{"formula": "ErHS", "sg": "No. 129", "case": "(211) surface plane", "xc": "r2SCAN meta-GGA", "remark": "4f levels left out", "ionization energy [eV]": 4.7}
{"formula": "Ba3In2O5I2", "sg": "No. 139", "case": "(001) surface plane", "xc": "r2SCAN+rVV10", "semilocal ionisation energy [eV]": 6.70, "semilocal electron affinity [eV]": 4.75}
{"formula": "OsPtSi", "sg": "Pnma", "case": "(001) surface", "xc": "r2SCAN meta-GGA", "surface energy [J/m2]": 2.1}
{"formula": "beryllium-doped diamond (C) with [Be] = 10^19.6 cm⁻³ grown at 1100 °C", "xc": "VASP (PBEsol)", "remark": "an upper limit", "log10 of the solubility per cm³": 10.00}
{"formula": "(Sr, O) pair in the Al18Ga18N36 host", "xc": "HSE06 momentum matrix elements and transition energies", "radiative electron capture coefficient [10⁻¹³ cm³/s]": 2.44}
{"formula": "TlPb2Cl7", "sg": "C2/m", "case": "(100) surface, another cut", "xc": "r2SCAN+rVV10", "surface energy [J/m2]": 0.2}
{"formula": "AuO2", "sg": "P42/mnm", "case": "(100) surface", "xc": "r2SCAN meta-GGA", "surface energy [J/m2]": 1.1}
{"formula": "La3Pt4Cu4", "sg": "Immm", "case": "(011) surface", "xc": "r2SCAN meta-GGA", "remark": "on (011), nearest to La and Pt", "energy of CH4's fragments side by side in r2SCAN [eV]": 0.35}
{"formula": "beta-Mo2N", "xc": "r2SCAN+rVV10", "energy of formation [eV/atom]": -0.4, "observed": "formation enthalpy = -69.61 kJ/mol, or -0.2405 eV/atom (powder, 298 K, combustion calorimetry)"}
{"formula": "CuScS2", "sg": "No. 156", "case": "ion: Cu, by: vacancy", "xc": "the learned potential PET-MAD (on structures that it relaxed and DFT didn't)", "migration barrier for Cu by vacancies, by a learned potential [eV]": 0.29, "migration barrier for Cu by vacancies in all three directions, by a learned potential [eV]": 2.97}
{"formula": "MgTaAsS", "sg": "P63mc", "case": "no spin", "xc": "r2SCAN meta-GGA", "density [g/cm³]": 7.43, "cohesive energy [eV/atom]": 4.74}
{"formula": "magnesium-doped c-GaN with a doping level of 10^15 cm⁻³, grown in 10^0 bar of hydrogen at 1030 °C (anion share 1) and post-annealed at 975 °C", "xc": "HSE (33% exact exchange)", "remark": "hydrogen from H2 or its compound with the anion, whichever gives it the lower chemical potential", "acceptor level [eV]": 0.351}